crystal, space group, case, experimental value, functional, V/N [Å3/atom]
Mg2Cd2Se3S, Imm2, -, -, PET-OMAD-S (machine-learned potential), 20.7
CuInSiS4, I-4, -, -, r²SCAN, 21.8
LaInSe2, R3m, -, -, rVV10, 32.7
ordered Mg0.5Zn0.5Lu, P4/mmm, -, -, vdW-DF2, 24.4
BeInAlSe4, I-4, -, -, PET-OMAD-S (machine-learned potential), 23.6
FePd2Pt, Fmmm, -, -, PBEsol, 14.1
Ba2PdCuSb2, P-6m2, -, -, HSE06, 29.8
Y4RuNi, I422, -, -, PBEsol, 23.1
ScAlN2, Cmmm, -, -, HSE06, 12.8
NbPSe, Immm, -, volume 17.15 Å³/atom (diffraction), r²SCAN, 17.6
TiTaAl, P6_3/mmc, -, -, SCAN+rVV10, 16.3
Pt6ZnGa, Cmmm, -, -, r²SCAN+SOC, 15.0
Lu2Pd2Si, Immm, -, -, r²SCAN+SOC, 19.0
LaCuGe2Si, I4mm, -, -, MACE-MPA-0 (machine-learned potential), 19.4
ZrPd2, Fmmm, -, -, PBEsol, 16.7
WO3, P-42_1m, -, WO3 (P21/c): volume 13.22 Å³/atom (diffraction), MACE-MPA-0 (machine-learned potential), 14.5
IrSbP, P2_1/c, -, -, SevenNet-0 (machine-learned potential), 19.2
BeZnSnPbAs4, I-4, -, -, vdW-DF2, 27.4
V3Mo3Si2, R32, -, -, HSEsol, 13.2
Sn5GeSi3C3, P31m, -, -, PBEsol, 20.2
ordered Cd0.2Zn0.8Se0.8Te0.2, Imm2, -, -, PBEsol, 24.5
ordered In2S0.5Se0.5Te2, Pm, -, -, BEEF-vdW, 32.4
MgAgP, P4/nmm, -, -, r²SCAN, 17.6
GaAlN2, I-42d, +1.6% biaxial strain in the (100) plane, -, r²SCAN, 11.1